DFT results

GGA-PBEsol run on Au2Al2Se3Te (C2) (remark: without LO-TO splitting) finished: highest optical phonon frequency at Γ = 358 cm^-1
r²SCAN run on tetragonal perovskite SrHfO₃, -0.75% biaxial strain in the (110) plane (remark: without LO-TO splitting) finished: highest optical phonon frequency at Γ = 846 cm^-1
GGA-PBEsol run on AgAlSe₂ (P4̄m2), +1.5% biaxial strain in the (001) plane (remark: without LO-TO splitting) finished: highest optical phonon frequency at Γ = 374 cm^-1
r²SCAN run on ZrMo₂O₈ (Pmn2₁), +1% uniaxial strain along [001] (remark: without LO-TO splitting) finished: highest optical phonon frequency at Γ = 1014 cm^-1
r²SCAN run on Hg₂Zn₃S₅ (R3m), +2% uniaxial strain along [11-20] (remark: without LO-TO splitting) finished: highest optical phonon frequency at Γ = 335 cm^-1
EAM (force field) run on WPdPt (Cmcm), +2.4% biaxial strain in the (100) plane (remark: without LO-TO splitting) finished: highest optical phonon frequency at Γ = 152 cm^-1
HSE run on Mg₂Y₂ZnAu₃ (I4mm) (remark: without LO-TO splitting) finished: highest optical phonon frequency at Γ = 226 cm^-1
HSE run on Co₂In₃ (P3̄m1) (remark: doubtful; without LO-TO splitting) finished: highest optical phonon frequency at Γ = 187 cm^-1
PET-OMAD-S (machine-learned potential) run on Cd₂ZrN₂ (P3̄m1) (remark: without LO-TO splitting) finished: highest optical phonon frequency at Γ = 564 cm^-1
PET-OMat-S (machine-learned potential) run on Sc₂Sn (P6₃/mmc) (remark: without LO-TO splitting) finished: highest optical phonon frequency at Γ = 226 cm^-1
SevenNet-0 (machine-learned potential) run on Ni2In-type MnCoGe (remark: without LO-TO splitting) finished: highest optical phonon frequency at Γ = 248 cm^-1
r²SCAN run on BaPb₂MgO (P4/mmm) (remark: without LO-TO splitting) finished: highest optical phonon frequency at Γ = 330 cm^-1
r²SCAN run on AuGaI4 (I-4) (remark: without LO-TO splitting) finished: highest optical phonon frequency at Γ = 212 cm^-1
GGA-PBEsol run on MgGa₂Se₂Te₂ (P1) (remark: without LO-TO splitting) finished: highest optical phonon frequency at Γ = 278 cm^-1
GGA-PBEsol run on CaSO₄ (Pmn2₁) (remark: without LO-TO splitting) finished: highest optical phonon frequency at Γ = 1130 cm^-1 [measured: CaSO4 (Cmcm): highest zone-centre phonon 1160 cm⁻¹ (Raman)]
HSE run on NiSn (P213) (remark: without LO-TO splitting) finished: highest optical phonon frequency at Γ = 195 cm^-1